At the r2SCAN+U level, Cu2MnCl4 [#82] shows an atomic volume of 26.0 Å3/atom. According to r2SCAN+U, NiMn2TeO6 [R3] has an atomic volume of 11.3 Å3/atom. According to r²SCAN, Mg2VO3 [#12] has an atomic volume of 9.5 Å3/atom. At the GGA-PBE level, KFeO3 [#227] shows an atomic volume of 12.5 Å3/atom. According to r²SCAN, Na2LiSiH7 [C2/m] has an atomic volume of 9.8 Å3/atom. According to r²SCAN, MnFeNi2 [#123] has an atomic volume of 11.8 Å3/atom. According to r²SCAN, Cs2Ag2F13 [C2] has an atomic volume of 18.3 Å3/atom. At the r²SCAN level, Hf3Al4C6 [#166] shows an atomic volume of 11.9 Å3/atom. At the r²SCAN level, Si(O2)2 [#141] shows an atomic volume of 13.8 Å3/atom. At the r²SCAN level, distrontium cerium oxide (Sr2CeO4) [#55] shows an atomic volume of 16.3 Å3/atom. At the r2SCAN+rVV10 level, Fe4O3(PO4)2 [#2] shows an atomic volume of 10.4 Å3/atom. According to GGA-PBE, vacancy-ordered double perovskite cesium titanium(IV) chloride has an atomic volume of 33.1 Å3/atom. As measured, it has a volume of 29.64 Å³/atom (diffraction). At the rev-vdW-DF2 level, GeH3Br [#36] shows an atomic volume of 17.5 Å3/atom. At the r²SCAN level, W3GeSi5 [I4mm] shows an atomic volume of 13.7 Å3/atom. According to r²SCAN, La2Cd7In2Bi9 [#8] (ISPIN = 1) has an atomic volume of 33.7 Å3/atom. According to GGA-PBE, Sc3Ir5Ga2 [#166] has an atomic volume of 15.6 Å3/atom. At the HSE level, KLuTiO4 [P21/m] shows an atomic volume of 13.3 Å3/atom. At the r²SCAN level, barium metatitanate (BaTiO3) [#166] shows an atomic volume of 13.5 Å3/atom. In experiments on BaTiO3 (R3m), the volume is 12.84 Å³/atom (diffraction). At the r2SCAN+rVV10 level, Tl2ScInTe4 [I-42m] shows an atomic volume of 32.9 Å3/atom. According to r²SCAN, YFe2Co [#166] has an atomic volume of 15.5 Å3/atom. According to r2SCAN+rVV10, GaGeAsSe [P-3m1] has an atomic volume of 24.5 Å3/atom. According to r2SCAN+U, MgCoMnF6 [#12] has an atomic volume of 11.9 Å3/atom. At the r2SCAN+U level, SrNi2(PO4)2·2H2O [#12] shows an atomic volume of 9.5 Å3/atom. In experiments on it, the volume is 9.52 Å³/atom (296 K, diffraction). At the r²SCAN level, LiRhS2 [#166] shows an atomic volume of 15.9 Å3/atom. According to r2SCAN+rVV10, BaMgSnS4 [#82] has an atomic volume of 27.6 Å3/atom. According to GGA-PBEsol, LuThPd2 [Amm2] has an atomic volume of 22.0 Å3/atom. At the r²SCAN level, Gd3GaC3 [#51] shows an atomic volume of 18.3 Å3/atom. According to r²SCAN, KFe2N2 [#139] has an atomic volume of 13.7 Å3/atom. At the GGA-PBE level, EuRh3B [Pm-3m] shows an atomic volume of 15.2 Å3/atom. In experiments on it, the volume is 14.69 Å³/atom (diffraction). According to r²SCAN, LiGdIn [#194] has an atomic volume of 24.4 Å3/atom. At the r2SCAN+rVV10 level, Li2CaSiSe4 [#121] shows an atomic volume of 22.2 Å3/atom. According to GGA-PBE, KAgZrSe3 [Cmcm] has an atomic volume of 26.3 Å3/atom.